Q: What does BLYP give for ordered Ge0.5Si0.5O2 (space group P21, No. 4)?
A: The V/N is 15.2 Å^3/atom.

Q: What does PET-OMat-S (machine-learned potential) give for Sr2Ca2Bi2O (space group Imm2, No. 44)?
A: The V/N is 30.1 Å^3/atom.

Task: estimate the PBE result for Li2Pd4BiAsO8 (space group P4mm, No. 99).
Answer: V/N 13.2 Å^3/atom

Task: estimate the PET-MAD-S 1.6+D3(BJ) (machine-learned potential) result for trigonal Li2ZrF6.
Answer: V/N 10.8 Å^3/atom
In the lab, it shows a volume of 11.12 Å³/atom (diffraction).

Task: estimate the BLYP result for ordered In0.75Ga0.25N (space group P3m1, No. 156).
Answer: V/N 15.6 Å^3/atom

Task: estimate the PBEsol result for Lu6AlGaO12 (space group R-3, No. 148).
Answer: V/N 12.5 Å^3/atom

Q: What does MACE-MPA-0+D3(BJ) (machine-learned potential) give for AlGaAs2 (space group Cm)?
A: The V/N is 22.8 Å^3/atom.

Q: What does PBE+D3(BJ) give for InGaSSe (space group R3m)?
A: The V/N is 25.3 Å^3/atom.